Cu2HfMg (P4/mmm) / SCAN / D(E) averaged from about 0.2 eV below to about 0.2 eV above EF 0.601 states/eV per atom / average electron speed at the Fermi level 4.775 10⁵ m/s
MgCa3O4 (P-43m), on the lattice of MgCd3O4 / AM05 / calculated band-gap energy 3.16 eV
Mn2CoFe3 (P4/mmm), at p = 10 GPa / GGA-PBEsol (remark: doubtful) / net magnetization 0.40 μ_B/atom
YCuSe2 (C2/m) / HSE / calculated band-gap energy 1.99 eV
Hf3SeS5 (R3) / optB88-vdW / reciprocal of the direction-averaged inverse hole effective mass 0.695 mₑ / Hill-averaged shear modulus GH 27.72 GPa / Hill-averaged Young's modulus 68.01 GPa / elastic stiffness constant C11 147.7 GPa / elastic stiffness constant C12 28.37 GPa
InBa5 (P4/mmm), (100) biaxial strain, ε = +2.4% / MACE-MPA-0 (machine-learned potential) (remark: without LO-TO splitting) / highest optical phonon frequency at Γ 82 cm^-1
Sn3HfZn4O12 (P-1) / GGA-PBEsol / Debye temperature ΘD from the average sound velocity 500.8 K
Bi3Pb2Zn2As (C2) / LDA (remark: without LO-TO splitting) / highest optical phonon frequency at Γ 241 cm^-1
GaCs2Cl5 (I4mm), with the lattice vectors of Cs2InCl5 / r²SCAN / minimum optical phonon frequency ω_min at the Γ point (imaginary modes negative) 27.46 cm^-1 / ε∞ (isotropic average) 2.397 / orientationally averaged refractive index in the long-wavelength limit 1.548 / birefringence n∥ − n⊥ relative to the optic axis -0.037
rock-salt InP (Fm-3m), +1% biaxial strain in the (110) plane / GGA-PBEsol / average volume per atom 20.6 Å3/atom [expt.: unstrained InP (F-43m): volume = 25.03 Å³/atom (diffraction)]
cuprous oxide (Fm-3m) / r²SCAN / D(E) averaged from about 0.2 eV below to about 0.2 eV above EF 1.327 states/eV per atom / average electron speed at the Fermi level 1.083 10⁵ m/s
chalcopyrite cadmium tin arsenide / HISS / average volume per atom 27.8 Å3/atom
ZnPtSn (F-43m), on the lattice of MgPtSn / WC / D(E) averaged from about 0.2 eV below to about 0.2 eV above EF 0.419 states/eV per atom / average electron speed at the Fermi level 9.971 10⁵ m/s
hexagonal zinc selenide, [11-20]–[1-100] shear strain: +3.6% / PBEsol on HSE06 bands + spin-orbit coupling / spherically averaged electron mobility μn (300 K) 743.4 cm2/V·s / 300 K hole mobility μp, avg. over crystal directions 79.29 cm2/V·s [expt.: unstrained ZnSe (F-43m): hole mobility = 28 cm²/(V s) (298 K); unstrained ZnSe (phase not stated): electron mobility = 530 cm²/(V s) (300 K, zincblende and wurtzite not distinguished)]
Ba4SeTe3 (Cmmm), +0.8% biaxial strain in the (001) plane / r²SCAN (remark: without LO-TO splitting) / highest optical phonon frequency at Γ 120 cm^-1
Mg2CdZnO4 (R3m), +3% uniaxial strain along [0001] / r2SCAN-L / calculated smallest valence-to-conduction band gap at the same k-point 1.524 eV